Calculated properties

Task: estimate the vdW-DF3-opt1 result for As2KMg3PZn in Pmm2, orthorhombic.
Answer: formation energy from the elements -0.60 eV/atom

Task: estimate the HSE06 hybrid DFT result for Ti2N2S in I4/mmm.
Answer: formation energy from the elements -1.47 eV/atom

Q: What does r2SCAN+rVV10 give for IrSiTi in P-62m, hexagonal?
A: The formation energy from the elements is -1.04 eV/atom.

Task: estimate the GGA-PBEsol result for Mg2SSe2Te3Zn4 in Pm, monoclinic.
Answer: formation energy from the elements -0.68 eV/atom

Q: What does DFT-LDA give for Si3Y2 in Imm2, orthorhombic?
A: The formation energy from the elements is -0.70 eV/atom.

Task: estimate the r2SCAN-L result for Au2PRbSe4 in I222, orthorhombic.
Answer: formation energy from the elements -0.41 eV/atom

Q: What does MS-PBEl give for CsKTiF6 in P312?
A: The formation energy from the elements is -3.20 eV/atom.

Task: estimate the HSE06 hybrid DFT result for AgHg2Mg2Zn in C2/m, monoclinic.
Answer: formation energy from the elements -0.09 eV/atom

Task: estimate the GGA-PBEsol result for AlAs5GaInSb2 in Cm, monoclinic.
Answer: formation energy from the elements 0.01 eV/atom

Task: estimate the r2SCAN meta-GGA result for Cs2F6GaLi in Fm-3m, cubic.
Answer: formation energy from the elements -3.03 eV/atom

Task: estimate the HSE06 hybrid DFT result for GaIn4PSb4 in R3m, rhombohedral.
Answer: formation energy from the elements -0.21 eV/atom

Task: estimate the PET-OMAD-S (machine-learned potential) result for Y2S2Te in Immm.
Answer: formation energy from the elements -1.90 eV/atom

Q: What does r2SCAN+rVV10 give for CaPd3B in P4mm?
A: The formation energy from the elements is -0.57 eV/atom.

Task: estimate the r2SCAN meta-GGA result for O6SnSr2Ti in I4/m, tetragonal.
Answer: formation energy from the elements -2.96 eV/atom

Q: What does SevenNet-l3i5 (machine-learned potential) give for Al2MoTi in P4/mmm, tetragonal?
A: The formation energy from the elements is -0.32 eV/atom.

Task: estimate the r2SCAN+SOC result for Mg3S4Te2Zn3 in P3m1, trigonal.
Answer: formation energy from the elements -1.02 eV/atom

Q: What does PET-OMAD-S (machine-learned potential) give for B3Al4P3As4 in R3m?
A: The formation energy from the elements is -0.13 eV/atom.

Task: estimate the GGA-PBEsol result for AgCa2Mg3 in R-3m, rhombohedral.
Answer: formation energy from the elements -0.18 eV/atom

Q: What does HSE06 hybrid DFT give for LiAgZnSiSe4 in I-4?
A: The formation energy from the elements is -0.72 eV/atom.

Q: What does MACE-MPA-0 (machine-learned potential) give for AgSO4 (silver(II) sulphate) in I-4, tetragonal (remark: doubtful: it relaxed to a cell whose proportions differ from the given one's by over 8%)?
A: The formation energy from the elements is -1.08 eV/atom.

Q: What does PET-OMat-S (machine-learned potential) give for CaPt2Ti2 in I4/mmm, tetragonal?
A: The formation energy from the elements is -0.81 eV/atom.

Q: What does rVV10 give for NSYZn in R-3m, rhombohedral?
A: The formation energy from the elements is -0.97 eV/atom.

Q: What does DFT-LDA give for MgO2S4V2 in Cm, monoclinic (remark: doubtful: it includes the strain energy of another functional's geometry)?
A: The formation energy from the elements is -1.37 eV/atom.

Task: estimate the r2SCAN meta-GGA result for LuRbTe2 in R-3m, rhombohedral.
Answer: formation energy from the elements -1.58 eV/atom

Q: What does r2SCAN meta-GGA give for Al4Pt2RhRu in P4mm, tetragonal?
A: The formation energy from the elements is -1.01 eV/atom.

Task: estimate the MACE-MPA-0 (machine-learned potential) result for ordered PbS0.2Te0.8 in R-3m, rhombohedral.
Answer: formation energy from the elements -0.44 eV/atom

Q: What does BEEF-vdW give for Li4P2Sr in R-3m, rhombohedral?
A: The formation energy from the elements is -0.87 eV/atom.

Task: estimate the AM05 result for AgW7 in C2/m, monoclinic (remark: doubtful: it includes the strain energy of another functional's geometry).
Answer: formation energy from the elements 0.31 eV/atom

Q: What does r2SCAN meta-GGA give for Ag2MgNi3 in P-3m1, trigonal?
A: The formation energy from the elements is 0.18 eV/atom.

Q: What does GGA-PBEsol give for BP in P63/mmc?
A: The formation energy from the elements is 0.68 eV/atom.
Experimentally, BP (F-43m) has a formation enthalpy of -115 kJ/mol (give or take 0.024, from β-rhombohedral boron and white phosphorus, at 298 K, by fluorine combustion calorimetry).

Task: estimate the DFT-LDA result for CuGeTi2 in P4/mmm, tetragonal.
Answer: formation energy from the elements -0.43 eV/atom

Task: estimate the HSE06 hybrid DFT result for BrINa4O in I4mm, tetragonal.
Answer: formation energy from the elements -1.46 eV/atom